First-principles data

We ran r2SCAN meta-GGA on K2Na2GeO4 (C2/m) and found that its volumetric mass density is 3.327 g/cm³, its mean nearest-neighbour distance is 2.133 Å, its unit cell dimension a is 12.21 Å, its lattice parameter b is 3.263 Å, its length of lattice vector c is 8.318 Å and its interaxial angle β in the conventional cell is 128.2 degrees. We ran r2SCAN meta-GGA on In<sub>3</sub>GaSb<sub>2</sub>As<sub>2</sub> (Cm, no. 8) and found that its volumetric mass density is 5.562 g/cm³, its mean nearest-neighbour distance is 2.619 Å, its unit cell dimension a is 14.56 Å, its lattice parameter b is 4.397 Å, its length of lattice vector c is 7.652 Å and its interaxial angle β in the conventional cell is 100.1 degrees. When Cu<sub>2</sub>SnSb (R-3m, no. 166) is calculated with DFT (PBEsol), the volumetric mass density is 8.013 g/cm³, the mean nearest-neighbour distance is 2.665 Å, the unit cell dimension a is 3.962 Å, the length of lattice vector c is 16.81 Å and the average Cu-site bond length (6 nearest neighbors) is 2.683 Å. When Li<sub>2</sub>RbPS<sub>4</sub> (I-42m, no. 121) is calculated with r2SCAN meta-GGA, the volumetric mass density is 2.380 g/cm³, the mean nearest-neighbour distance is 2.329 Å, the unit cell dimension a is 6.590 Å, the length of lattice vector c is 8.308 Å and the average Li-site bond length (4 nearest neighbors) is 2.580 Å. We ran r2SCAN meta-GGA on ZrMo<sub>4</sub> (R-3m, no. 166) and found that its volumetric mass density is 9.478 g/cm³, its mean nearest-neighbour distance is 2.729 Å, its unit cell dimension a is 4.535 Å, its length of lattice vector c is 14.02 Å and its average Zr-site bond length (8 nearest neighbors) is 2.818 Å. We ran DFT (PBEsol) on rock-salt NaCl (Fm-3m) and found that its volumetric mass density is 2.200 g/cm³, its mean nearest-neighbour distance is 2.804 Å, its unit cell dimension a is 5.608 Å and its average Cl-site bond length (6 nearest neighbors) is 2.804 Å. Experimentally, NaCl (Fm-3m) has a density of 2.164 g/cm³ (rock salt, 297 K) and a = 5.63 Å (NaCl type, 298 K). When Pd2P (Fm-3m) is calculated with r2SCAN meta-GGA, the volumetric mass density is 8.775 g/cm³, the mean nearest-neighbour distance is 2.465 Å, the unit cell dimension a is 5.693 Å and the average Pd-site bond length (4 nearest neighbors) is 2.465 Å. We ran r2SCAN meta-GGA on Ba<sub>6</sub>ZrSe<sub>6</sub>S<sub>2</sub> (I4/mmm, no. 139) and found that its volumetric mass density is 4.455 g/cm³, its mean nearest-neighbour distance is 2.990 Å, its unit cell dimension a is 9.123 Å, its length of lattice vector c is 13.02 Å, its mean S NN distance is 2.628 Å and its mean Se NN distance is 2.927 Å. We ran r2SCAN meta-GGA on AlGaSe5 (I-4) and found that its volumetric mass density is 4.612 g/cm³, its mean nearest-neighbour distance is 2.458 Å, its unit cell dimension a is 7.423 Å, its length of lattice vector c is 6.425 Å, its mean interatomic distance between gallium and its 4 nearest neighbouring atoms is 2.430 Å and its mean interatomic distance between aluminum and its 4 nearest neighbouring atoms is 2.420 Å. We ran HSE06 hybrid DFT on Cd<sub>2</sub>InBiO<sub>6</sub> (R3, no. 146) and found that its volumetric mass density is 8.111 g/cm³, its mean nearest-neighbour distance is 2.125 Å, its unit cell dimension a is 5.617 Å, its length of lattice vector c is 14.49 Å and its average In-site bond length (6 nearest neighbors) is 2.180 Å. We ran r2SCAN meta-GGA on Hg<sub>2</sub>SnGeAs<sub>4</sub> (I-42m, no. 121) and found that its volumetric mass density is 6.862 g/cm³, its mean nearest-neighbour distance is 2.539 Å, its unit cell dimension a is 5.927 Å, its length of lattice vector c is 12.29 Å and its mean interatomic distance between mercury and its 4 nearest neighbouring atoms is 2.628 Å. We ran r2SCAN meta-GGA on CaMgGe3 (Pmn21) and found that its volumetric mass density is 3.821 g/cm³, its mean nearest-neighbour distance is 2.620 Å, its unit cell dimension a is 4.305 Å, its lattice parameter b is 8.290 Å, its length of lattice vector c is 6.873 Å and its mean interatomic distance between germanium and its 4 nearest neighbouring atoms is 2.586 Å. When scandium orthoarsenate (P2<sub>1</sub>/c, no. 14) is calculated with r2SCAN meta-GGA, the volumetric mass density is 4.883 g/cm³, the mean nearest-neighbour distance is 1.859 Å, the unit cell dimension a is 5.442 Å, the lattice parameter b is 4.577 Å, the length of lattice vector c is 5.336 Å and the interaxial angle β in the conventional cell is 109.8 degrees. When scandium disilicide (Cmcm, no. 63) is calculated with r2SCAN meta-GGA, the volumetric mass density is 3.328 g/cm³, the mean nearest-neighbour distance is 2.572 Å, the unit cell dimension a is 3.748 Å, the lattice parameter b is 14.69 Å, the length of lattice vector c is 3.666 Å and the average Sc-site bond length (10 nearest neighbors) is 2.818 Å. When Co2Ir2Sb4TeSe3 (P1) is calculated with HSE06 hybrid DFT, the volumetric mass density is 9.662 g/cm³, the mean nearest-neighbour distance is 2.506 Å, the unit cell dimension a is 6.149 Å, the lattice parameter b is 6.151 Å, the length of lattice vector c is 6.152 Å and the mean interatomic distance between iridium and its 6 nearest neighbouring atoms is 2.587 Å. We ran r2SCAN meta-GGA on LaLuIr4B4N2 (Cmmm) and found that its volumetric mass density is 12.84 g/cm³, its mean nearest-neighbour distance is 1.916 Å, its unit cell dimension a is 5.443 Å, its lattice parameter b is 10.07 Å, its length of lattice vector c is 5.446 Å and its mean interatomic distance between lanthanum and its 4 nearest neighbouring atoms is 2.722 Å. When Lu<sub>2</sub>RhNi<sub>3</sub> (R-3m, no. 166) is calculated with r2SCAN meta-GGA, the volumetric mass density is 11.59 g/cm³, the mean nearest-neighbour distance is 2.633 Å, the unit cell dimension a is 4.943 Å, the length of lattice vector c is 12.77 Å and the average Rh-site bond length (6 nearest neighbors) is 2.562 Å. When Rb<sub>2</sub>MnI<sub>4</sub> (I4/mmm, no. 139) is calculated with HSE06 hybrid DFT, the volumetric mass density is 3.928 g/cm³, the mean nearest-neighbour distance is 3.126 Å, the unit cell dimension a is 5.840 Å, the length of lattice vector c is 18.18 Å and the mean radius of the first coordination shell around the iodine site is 2.908 Å. When lautite (CuAsS) (Pnma) is calculated with r2SCAN meta-GGA, the volumetric mass density is 4.898 g/cm³, the mean nearest-neighbour distance is 2.271 Å, the unit cell dimension a is 11.34 Å, the lattice parameter b is 3.770 Å, the length of lattice vector c is 5.407 Å and the average S-site bond length (4 nearest neighbors) is 2.281 Å. Experiment gives it a = 11.356, b = 3.754, c = 5.453 Å (diffraction, on the paper's own axes). Experiment gives CuAsS (lautite, Pna21) a density of 4.9 g/cm³ (measured). We ran DFT (PBEsol) on Pd<sub>6</sub>AgAu<sub>3</sub>Sb<sub>2</sub> (Cm, no. 8) and found that its volumetric mass density is 13.38 g/cm³, its mean nearest-neighbour distance is 2.768 Å, its unit cell dimension a is 8.361 Å, its lattice parameter b is 7.594 Å, its length of lattice vector c is 6.525 Å and its interaxial angle β in the conventional cell is 108.7 degrees. When NaLi<sub>2</sub>GaI<sub>4</sub> (I4/mmm, no. 139) is calculated with r2SCAN meta-GGA, the volumetric mass density is 4.036 g/cm³, the mean nearest-neighbour distance is 3.145 Å, the unit cell dimension a is 6.317 Å, the length of lattice vector c is 12.67 Å, the mean interatomic distance between sodium and its 6 nearest neighbouring atoms is 3.146 Å and the mean interatomic distance between lithium and its 6 nearest neighbouring atoms is 3.161 Å. When Cu2InGaSe2O2 (Fmm2) is calculated with r2SCAN meta-GGA, the volumetric mass density is 6.059 g/cm³, the mean nearest-neighbour distance is 2.103 Å, the unit cell dimension a is 7.249 Å, the lattice parameter b is 7.622 Å, the length of lattice vector c is 9.951 Å and the average O-site bond length (4 nearest neighbors) is 2.077 Å. We ran r2SCAN meta-GGA on BaSr<sub>2</sub>Zn (I4/mmm, no. 139) and found that its volumetric mass density is 3.546 g/cm³, its mean nearest-neighbour distance is 3.604 Å, its unit cell dimension a is 5.777 Å, its length of lattice vector c is 21.21 Å, its mean interatomic distance between strontium and its 12 nearest neighbouring atoms is 4.144 Å and its mean interatomic distance between barium and its 12 nearest neighbouring atoms is 3.945 Å. We ran r2SCAN meta-GGA on Al4NPAs2 (P-4m2) and found that its volumetric mass density is 3.417 g/cm³, its mean nearest-neighbour distance is 2.249 Å, its unit cell dimension a is 3.764 Å, its length of lattice vector c is 10.39 Å and its mean radius of the first coordination shell around the aluminum site is 2.265 Å.